{"formula": "MnRh2O4", "sg": "Fd-3m", "xc": "DFT (LDA)", "remark": "doubtful: it includes the strain energy of another functional's geometry", "enthalpy of formation [eV per atom]": -1.26}
{"formula": "2H-SiC", "sg": "P63mc", "case": "+1% biaxial strain in the (0001) plane", "measured": "unstrained SiC (2H, P63mc): band gap = 3.3 eV", "xc": "GW (G0W0 from LDA)", "calculated E_gap [eV]": 3.31}
{"formula": "LaYSc2O6", "sg": "P-3m1", "xc": "PET-OMat-S (machine-learned potential)", "V/N [Å³ per atom]": 14.5}
{"formula": "Li16Sb2N8O", "sg": "R-3", "case": "under 9 GPa", "xc": "PBE+D3", "effective mass of electrons [m_0]": 0.40}
{"formula": "Si4C", "sg": "C2/m", "case": "at 3 GPa", "xc": "DFT-PBEsol", "lattice parameter a [Å]": 11.65, "unit-cell parameter b [Å]": 3.559, "lattice parameter c [Å]": 8.651, "mass density [g/cm3]": 2.640, "average nearest-neighbour interatomic distance [Å]": 2.049, "smallest first-neighbour distance of carbon [Å]": 1.879}
{"formula": "BaSrTi2O6 (BST50)", "sg": "Pm", "measured": "Ba0.5Sr0.5TiO3 (alloy, Pm-3m): optical gap = 3.96 eV (film)", "xc": "DFT-PBE", "calculated E_gap [eV]": 2.17}
{"formula": "Ga4P2AsSb", "sg": "Cm", "case": "strained +0.75% in shear between [100] and [010]", "xc": "DFT-PBE", "strain energy [meV/atom]": 0.126, "shear stress [GPa]": 0.246}
{"formula": "BeCd3O4", "sg": "P3m1", "xc": "DFT-PBEsol", "enthalpy of formation [eV per atom]": -1.24}
{"formula": "AgLi2CuS2", "sg": "P-6m2", "xc": "DFT-PBE", "V/N [Å³ per atom]": 16.7}
{"formula": "TaMo2", "sg": "P-3m1", "xc": "DFT-PBEsol", "density of states within about 0.2 eV of the Fermi energy [states/eV per atom]": 0.503, "average electron speed at the Fermi level [10⁵ m/s]": 7.633, "Hill-averaged shear modulus G_H [GPa]": 107.3, "VRH-averaged elastic modulus E [GPa]": 282.7, "elastic constant C11 [GPa]": 398.4, "elastic constant C12 [GPa]": 179.9}
{"formula": "Hg2Zn5S6Se", "sg": "R3m", "case": "-2.25% biaxial (0001) strain at constant perpendicular cell length", "xc": "WC", "strain energy [meV/atom]": 10.76, "average in-plane stress (tensile positive) [GPa]": -3.792}
{"formula": "Cu3Au3Sn2", "sg": "P-6m2", "case": "+1.6% biaxial strain in the (10-10) plane, other dimensions held", "xc": "DFT-PBEsol", "average nearest-neighbour interatomic distance [Å]": 2.755, "d_max from Au to its first coordination shell [Å]": 3.254}
{"formula": "CoPtNi4Cu2", "sg": "P3m1", "xc": "DFT-PBEsol", "density of states within about 0.4 eV of the Fermi energy [states/eV per atom]": 1.221, "spin polarization ratio near the Fermi energy [%]": -61.03, "largest on-site spin moment [μ_B]": 1.711}
{"formula": "AsBN2", "sg": "R3m", "xc": "DFT (LDA)", "remark": "doubtful: the cell is unstable against strain in DFT", "elastic constant C11 [GPa]": 520.4, "elastic constant C12 [GPa]": 98.46, "elastic constant C13 [GPa]": 3.32, "elastic constant C33 [GPa]": 27.05, "elastic constant C44 [GPa]": -15.13}
{"formula": "ordered Sc0.75In0.25N", "sg": "Cmmm", "case": "biaxially strained by +2.4% in the (001) plane", "xc": "GW (G0W0 from PBEsol)", "calculated E_gap [eV]": 1.68}
{"formula": "AlSb (aluminum antimonide)", "sg": "Pa-3", "xc": "PET-MAD-S 1.6 (machine-learned potential)", "E − E(P1) [meV/atom]": -248.8}
{"formula": "c-boron arsenide", "xc": "GLLB-SC", "effective mass of electrons [m_0]": 0.29}
{"formula": "ordered Ga0.5Al0.5N", "sg": "Pmn2_1", "xc": "PET-OMat-S (machine-learned potential)", "V/N [Å³ per atom]": 11.2}
{"formula": "NiCo2Si3", "sg": "P4/mmm", "xc": "PET-OMat-S (machine-learned potential)", "V/N [Å³ per atom]": 10.9}
{"formula": "InSe (indium monoselenide)", "sg": "Pnma", "measured": "InSe (γ): band gap = 1.25 eV (direct, bulk)", "xc": "WC", "remark": "doubtful", "calculated E_gap [eV]": 0.00}
{"formula": "ordered ZnSe0.25Te0.75", "sg": "Pmm2", "xc": "Stillinger-Weber (force field)", "bulk modulus B [GPa]": 64}
{"formula": "YAH (yttrium orthoaluminate)", "measured": "YAlO3 (Pnma): refractive index = 1.95 (298 K, Ce-activated), size of the birefringence = 0.017 (single crystal, at 589 nm); YAlO3 (orthorhombic distorted perovskite (Pbnm), Pnma): electronic permittivity = 3.7 (single crystal, along c, 300 K, spectroscopic ellipsometry)", "xc": "DFT-r2SCAN", "lowest q = 0 optical phonon frequency ν_opt (minus sign if imaginary) [1/cm]": 115.9, "orientationally averaged electronic relative permittivity ε_r,∞": 3.545, "zero-frequency electronic refractive index (directional average)": 1.883, "n_e − n_o": -0.048}
{"formula": "Cd2SeS", "sg": "P63mc", "xc": "SevenNet-0 (machine-learned potential)", "enthalpy of formation [eV per atom]": -0.63}
{"formula": "InSb (indium antimonide)", "case": "sheet", "xc": "DFT-r2SCAN", "remark": "doubtful", "density of states within about 0.2 eV of the Fermi energy [states/eV per atom]": 0.437}